Simulation summary

Formula, Symmetry, Case, Functional, Remark, Result, experiment
face-centered cubic Ti, -, +0.8% uniaxial strain along [110], PBEsol, -, density 4.759 g/cm³; mean distance to the nearest neighbour 2.865 Å; shortest distance from Ti to its first shell of neighbours 2.865 Å; longest distance from Ti to its first shell of neighbours 2.890 Å; mean transverse strain -0.273 %, "unstrained Ti (hexagonal, P63/mmc): density 4.54 g/cm³"
CdSnO2, P4/nmm, -, rev-vdW-DF2, -, density 5.423 g/cm³; mean distance to the nearest neighbour 2.255 Å; lattice constant a 4.140 Å; lattice constant c 9.400 Å; mean distance from the Cd site to its 4 nearest neighbours 2.201 Å, -
Se2Te3Zn5, I-4m2, -, PBEsol, -, density 5.613 g/cm³; mean distance to the nearest neighbour 2.532 Å; lattice constant a 4.181 Å; lattice constant c 29.37 Å; mean distance from the Zn site to its 4 nearest neighbours 2.556 Å, -
InGa2Sb3, P63mc, -, PBE, -, density 5.325 g/cm³; mean distance to the nearest neighbour 2.727 Å; lattice constant a 4.484 Å; lattice constant c 22.20 Å; mean distance from the Sb site to its 4 nearest neighbours 2.757 Å, -
CoBr2, P-3m1, -, rev-vdW-DF2, -, density 5.105 g/cm³; mean distance to the nearest neighbour 2.565 Å; lattice constant a 3.680 Å; lattice constant c 6.066 Å; mean distance from the Co site to its 6 nearest neighbours 2.565 Å, "density 4.91 g/cm³ (hexagonal, 298 K), a = 3.7, c = 6.13 Å (CdI2 type (C6))"
Ge2Mn3Ni3, Amm2, -, PBE, -, density 8.434 g/cm³; mean distance to the nearest neighbour 2.509 Å; lattice constant a 4.119 Å; lattice constant b 5.165 Å; lattice constant c 8.999 Å; mean distance from the Ni site to its 12 nearest neighbours 2.567 Å, -
cubic BaO3Ti, Pm-3m, -0.8% biaxial strain in the (001) plane, r2SCAN, -, density 6.140 g/cm³; mean distance to the nearest neighbour 2.151 Å; shortest distance from Ba to its first shell of neighbours 2.802 Å; longest distance from Ba to its first shell of neighbours 2.821 Å; strain normal to the (001) plane 0.590 %, "unstrained BaO3Ti (cubic, Pm-3m): density 6.017 g/cm³ (above 393 K)"
fcc Al, -, -, PBEsol, -, density 2.762 g/cm³; mean distance to the nearest neighbour 2.842 Å; lattice constant a 4.019 Å; mean distance from the Al site to its 12 nearest neighbours 2.842 Å, "density 2.7 g/cm³ (fcc), a = 4.04 Å"
ringwoodite (Mg2O4Si), -, -, PBE, -, density 3.450 g/cm³; mean distance to the nearest neighbour 1.797 Å; lattice constant a 8.152 Å; mean distance from the Mg site to its 6 nearest neighbours 2.088 Å, "density 3.56 g/cm³ (ringwoodite, calculated (X-ray) density, Mg end-member), a = 8.076 Å (γ (spinel), 300 K, X-ray diffraction)"
NbO4Ti, Cmmm, -, PBEsol, -, density 5.144 g/cm³; mean distance to the nearest neighbour 1.982 Å; lattice constant a 6.620 Å; lattice constant b 6.754 Å; lattice constant c 2.956 Å; mean distance from the Ti site to its 6 nearest neighbours 1.976 Å, -
CNa4S6Si, C2, -, PBEsol, -, density 2.088 g/cm³; mean distance to the nearest neighbour 2.203 Å; lattice constant a 11.08 Å; lattice constant c 7.609 Å; β of the conventional cell 110.0 °; mean distance from the Na site to its first shell of neighbours 2.894 Å, -
CsH3Mn, Pm-3m, -, PBEsol, -, density 4.561 g/cm³; mean distance to the nearest neighbour 2.226 Å; lattice constant a 4.111 Å; mean distance from the Cs site to its 12 nearest neighbours 2.907 Å, -
CdMnSe2, P3m1, -, PBEsol, not the ground state, density 5.122 g/cm³; mean distance to the nearest neighbour 2.541 Å; lattice constant a 4.224 Å; lattice constant c 6.827 Å; mean distance from the Se site to its 4 nearest neighbours 2.580 Å, -
wurtzite InSb, -, -, PBEsol, -, density 5.672 g/cm³; mean distance to the nearest neighbour 2.821 Å; lattice constant a 4.598 Å; lattice constant c 7.567 Å; mean distance from the Sb site to its 4 nearest neighbours 2.823 Å, "InSb (P63mc): a = 4.571, c = 7.522 Å (nanostructure, X-ray diffraction); InSb (phase not stated): density 5.79 g/cm³ (single crystal, 4 K)"
Al2LuO6Y, P3m1, -, PBEsol, -, density 5.922 g/cm³; mean distance to the nearest neighbour 1.948 Å; lattice constant a 3.278 Å; lattice constant c 12.47 Å; mean distance from the Al site to its 7 nearest neighbours 2.320 Å, -
Hf3Ni4, R-3, -, PBE, -, density 11.89 g/cm³; mean distance to the nearest neighbour 2.554 Å; lattice constant a 11.92 Å; lattice constant c 5.243 Å; mean distance from the Hf site to its 10 nearest neighbours 2.762 Å, -
Nb2P3Ta, P-3m1, -, PBE, -, density 7.814 g/cm³; mean distance to the nearest neighbour 2.532 Å; lattice constant a 3.590 Å; lattice constant c 8.751 Å; mean distance from the P site to its 6 nearest neighbours 2.535 Å, -
AsPTe3, C2/m, -, PBE+D3(BJ), -, density 6.189 g/cm³; mean distance to the nearest neighbour 2.686 Å; lattice constant a 14.03 Å; lattice constant b 3.944 Å; lattice constant c 9.514 Å; β of the conventional cell 95.03 °, -
Al3GaO6, R32, -, PBEsol, -, density 4.623 g/cm³; mean distance to the nearest neighbour 1.880 Å; lattice constant a 4.834 Å; lattice constant c 26.27 Å, -
As6GaIn5, Pmm2, -, r2SCAN, -, density 5.507 g/cm³; mean distance to the nearest neighbour 2.581 Å; lattice constant a 4.267 Å; lattice constant b 12.82 Å; lattice constant c 6.026 Å; mean distance from the In site to its 4 nearest neighbours 2.638 Å, -
delta-Ni2Al3, P-3m1, -, PBE, -, density 4.746 g/cm³; mean distance to the nearest neighbour 2.447 Å; lattice constant a 4.035 Å; lattice constant c 4.923 Å; mean distance from the Al site to its first shell of neighbours 2.629 Å, "density 4.787 g/cm³ (X-ray), a = 4.036, c = 4.9 Å"
AlTaO4, Pc, -, LDA, -, density 7.949 g/cm³; mean distance to the nearest neighbour 1.852 Å; lattice constant a 4.718 Å; lattice constant b 4.731 Å; lattice constant c 5.122 Å; β of the conventional cell 96.37 °, "AlTaO4 (alumotantite, Pbcn): density 7.47 g/cm³"
L21 AlFe2V, -, -2% biaxial strain in the (110) plane, PBE, -, density 6.925 g/cm³; mean distance to the nearest neighbour 2.425 Å; shortest distance from Fe to its first shell of neighbours 2.423 Å; longest distance from Fe to its first shell of neighbours 2.484 Å; strain normal to the (110) plane 1.252 %, -
CaO8Rh4Zn, F-43m, -, PBE, -, density 6.298 g/cm³; mean distance to the nearest neighbour 2.067 Å; lattice constant a 8.795 Å; mean distance from the Ca site to its 4 nearest neighbours 2.192 Å, -
BNSi2, Pmm2, -, PBEsol, -, density 3.094 g/cm³; mean distance to the nearest neighbour 1.783 Å; lattice constant a 2.599 Å; lattice constant b 3.551 Å; lattice constant c 4.708 Å; mean distance from the Si site to its 4 nearest neighbours 2.211 Å, -
AsBaCd2P, P4mm, -, PBE, -, density 5.096 g/cm³; mean distance to the nearest neighbour 2.786 Å; lattice constant a 4.526 Å; lattice constant c 7.445 Å; mean distance from the Cd site to its 4 nearest neighbours 2.777 Å, -
EuO2SZr, P4/mmm, -, PBEsol, -, density 5.932 g/cm³; mean distance to the nearest neighbour 2.322 Å; lattice constant a 4.105 Å; lattice constant c 5.104 Å; mean distance from the Zr site to its 4 nearest neighbours 2.053 Å, -
IrPdRu2Si2, P-6m2, -, PBE, -, density 11.21 g/cm³; mean distance to the nearest neighbour 2.508 Å; lattice constant a 4.160 Å; lattice constant c 5.507 Å; mean distance from the Ir site to its 3 nearest neighbours 2.402 Å, -
MoO6W, Cmcm, Cmcm order with 67% unlike pairs, PBEsol, -, density 5.620 g/cm³; mean distance to the nearest neighbour 1.812 Å; lattice constant a 7.512 Å; lattice constant b 7.916 Å; lattice constant c 7.469 Å, -
PtSiTi, F-43m, -1% uniaxial strain along [001], PBE, -, density 8.803 g/cm³; mean distance to the nearest neighbour 2.551 Å; shortest distance from Pt to its first shell of neighbours 2.551 Å; longest distance from Pt to its first shell of neighbours 2.551 Å; mean transverse strain 0.377 %, -
O5VW, I4mm, -, PBE, -, density 4.445 g/cm³; mean distance to the nearest neighbour 1.828 Å; lattice constant a 5.116 Å; lattice constant c 8.985 Å; mean distance from the V site to its 5 nearest neighbours 1.834 Å, -
GaAlO3, R-3, -, PBEsol, -, density 5.248 g/cm³; mean distance to the nearest neighbour 1.898 Å; lattice constant a 4.892 Å; lattice constant c 26.51 Å, -